Computed values

We ran DFT (r2SCAN) on orthorhombic B4P2AsSb (Amm2) (P = 7.5 GPa) and found that its volume per atom is 13.0 A^3/atom.
We ran DFT (PBEsol) on L12 ZnPt3 (Pm-3m) and found that its volume per atom is 14.5 A^3/atom. In experiments on it, the volume is 14.75 Å³/atom (diffraction).
When trigonal Ga2Al2N3P (P3m1) (under biaxial strain of +0.8% in the (0001) plane) is calculated with vdW-DF2, the volume per atom is 14.0 A^3/atom.
When tetragonal FePt2In (P4/mmm) is calculated with hybrid DFT (HSE06) (remark: not the ground state), the volume per atom is 16.0 A^3/atom.
When monoclinic AgNCO (P21/m) (-1.5% strain applied along the [100] axis) is calculated with rVV10, the volume per atom is 14.9 A^3/atom. Experiment gives unstrained AgNCO (P21/m) a volume of 14.89 Å³/atom (diffraction).
We ran MACE-MPA-0 (machine-learned potential) on orthorhombic NaH2I (Pmmn) and found that its volume per atom is 28.9 A^3/atom.
We ran DFT (PBEsol) on GdSc4 (I4/mmm) (remark: not the ground state) and found that its volume per atom is 24.8 A^3/atom.
We ran PET-OMat-S (machine-learned potential) on orthorhombic Nb3C (Cmcm) and found that its volume per atom is 14.7 A^3/atom.
We ran DFT (r2SCAN) on trigonal MoSiGe (P3212) and found that its volume per atom is 14.1 A^3/atom.
We ran N12-SX on tetragonal Ca2MgNAs (P4/mmm) and found that its volume per atom is 18.9 A^3/atom.
When HfZrNb2Ge2 (I4mm) is calculated with DFT (PBEsol), the volume per atom is 18.0 A^3/atom.
When monoclinic barium diazenide (C2/c) is calculated with DFT (PBEsol), the volume per atom is 17.8 A^3/atom. Experimentally, it has a volume of 18.39 Å³/atom (295 K, diffraction).
When Cr2Rh (Fd-3m) is calculated with hybrid DFT (HSE06), the volume per atom is 11.9 A^3/atom.
We ran DFT (PBEsol) on Mg3CdO4 (Pmmm) (-0.75% uniaxial strain along [100]) and found that its volume per atom is 10.4 A^3/atom.
When fluorite-type PtSn2 is calculated with DFT (PBEsol), the volume per atom is 22.4 A^3/atom. As measured, it has a volume of 22.19 Å³/atom (diffraction).
We ran rigid-ion Morse (force field) on BaMgO2 (P4/nmm) (at 4 GPa) and found that its volume per atom is 14.6 A^3/atom.